- Pb4SeTe3 [R-3m], -2.4% biaxial strain in the (0001) plane: CHGNet 0.3.0 (machine-learned potential) energy relative to the unstrained structure 2.177 meV per atom, average in-plane normal stress (+ tensile, − compressive) -0.411 GPa
- IrCo2NiAl4 [Pmmm, No. 47], biaxially strained by -2.25% in the (001) plane, cell otherwise fixed: MACE-MPA-0 (machine-learned potential) energy relative to the unstrained structure 18.69 meV per atom, average in-plane normal stress (+ tensile, − compressive) -11.57 GPa
- Ag3Sb [Pmm2, No. 25]: PBEsol E_f 0.1 eV atom⁻¹; vs measured: formation enthalpy = 1.13 kJ/mol (powder, EMF of galvanic cells against temperature)
- CoPt [Pm-3m, No. 221], same cell size and shape as CoFe: RPBE magnetization M 1.1 μB/atom; vs measured: unstrained CoPt (P4/mmm): net moment = 1.2 μB/atom
- Mn6GaAl [Cmmm], +2.4% biaxial strain in the (001) plane: PBEsol V/N 12 Å³ per atom
- GeBiSbSe4, nanosheet: rev-vdW-DF2 ionization potential (IP) 5.8 eV
- Al4N3P [P-43m]: PBEsol theoretical E_gap 0.0 eV
- CuPdOSe [Cm]: PBE theoretical E_gap 0.0 eV
- MnCoPI [P3m1, No. 156]: PBE E_f -0.1 eV atom⁻¹
- ordered Sn0.25Ge0.375Si0.375 [Cm, No. 8]: GLLB-SC theoretical Eg (direct) 0.445 eV
- ordered MoS1.5Se0.5 [P21/m, No. 11], ε_biax = +1.2% in the (001) plane: r2SCAN+D3(BJ) maximum distance from Se to its first-shell neighbors 2.530 angstrom, out-of-plane strain normal to (001) -0.486 %
- CoBC [P-6m2, No. 187], P = 6 GPa: WC theoretical E_gap 0.0 eV
- LaIrGe [I41md]: SevenNet-l3i5 (machine-learned potential) E_f -0.9 eV atom⁻¹
- 2H-AuAlO2 [P63/mmc, No. 194], ε_biax = +0.5% in the (0001) plane: PBEsol energy relative to the unstrained structure 0.509 meV per atom, average in-plane normal stress (+ tensile, − compressive) 1.835 GPa
- Fe2PtPdNi4 [Pmmm, No. 47], ε_biax = +1% in the (001) plane: PBEsol unit-cell parameter a 3.647 angstrom, b-axis lattice constant 3.663 angstrom, lattice parameter c 7.167 angstrom, density 11.24 g/cm³, average nearest-neighbor distance ⟨dNN⟩ 2.555 angstrom, shortest Fe–neighbor distance in the first coordination shell 2.552 angstrom
- MoTiN [Pmn21]: PBEsol V/N 12 Å³ per atom
- cubic strontium titanate [Pm-3m, No. 221], ε_biax = +1.6% in the (001) plane: GW (G0W0 from PBE) theoretical E_gap 3.3 eV; vs measured: unstrained SrTiO3 (Pm-3m): band gap = 3.2 eV (298 K)
- R8 silicon [R-3, No. 148]: PET-OMat-S (machine-learned potential) bulk modulus K 77 GPa; vs measured: bulk modulus = 108 GPa (Si-XII (r8), pressure derivative fixed at 5, compression)
- CsBrF [I4/mmm, No. 139]: LDA lowest q = 0 optical phonon frequency ν_opt (minus sign if imaginary) 33.28 cm⁻¹
- Ge2SbInTe5 [P3m1, No. 156]: LDA density of electronic states g(E) within roughly 0.4 eV on either side of the Fermi level 0.283 states/eV per atom
- Li3Ag3Sn2 [Pmm2, No. 25], ε_biax = -2% in the (001) plane: PBEsol maximum distance from Li to its first-shell neighbors 2.990 angstrom, out-of-plane strain normal to (001) 1.992 %
- Zr2AgCu3 [P3m1, No. 156]: WC density of electronic states g(E) within roughly 0.2 eV on either side of the Fermi level 0.653 states/eV per atom
- ordered YTa0.5Nb0.5O4 [Immm, No. 71], P = 10 GPa: HSE06@PBE theoretical E_gap 4.4 eV
- TlGaPAs [R3m, No. 160]: PBE V/N 26 Å³ per atom
- 2H-copper gallium oxide: MACE-MPA-0 (machine-learned potential) single-crystal elastic constant C44 26.58 GPa, VRH Poisson's ratio 0.329, polycrystalline longitudinal sound velocity 5.763 km s⁻¹, speed of sound (shear waves, polycrystal) 2.912 km s⁻¹, Debye temperature (elastic) 430.9 K
- Mn3Rh3Sn2 [P4mm, No. 99]: PET-OMat-S (machine-learned potential) bulk modulus K 96 GPa
- Cu2InGaO4 [P-3m1]: MACE-MPA-0 (machine-learned potential) (remark: without LO-TO splitting) highest Γ-point phonon frequency 658 cm⁻¹
- ScSi2NbO8 [I-4m2]: PBE Debye temperature (elastic) 739.9 K
- ordered W0.25Mo0.75O3 [Pm, No. 6], ε_biax = +1.5% in the (001) plane: PBE average electron effective mass 1.08 m0
- fcc palladium: PBEsol density 12.10 g/cm³, average nearest-neighbor distance ⟨dNN⟩ 2.744 angstrom, unit-cell parameter a 3.880 angstrom, mean bond length between the Pd site and its 12 nearest neighbours 2.744 angstrom; vs measured: density = 12.02 g/cm³ (cubic, 293 K), a = 3.89 Å (cubic)
- hexagonal cesium magnesium chloride [P63/mmc, No. 194], biaxially strained by -4.5% in the (0001) plane, cell otherwise fixed: HSE06 theoretical Eg (direct) 6.775 eV; vs measured: unstrained CsMgCl3 (P63/mmc): band gap = 8.5 eV
- Co5Pd [R32, No. 155], -2% uniaxial strain parallel to [1-100]: SCAN theoretical E_gap 0.0 eV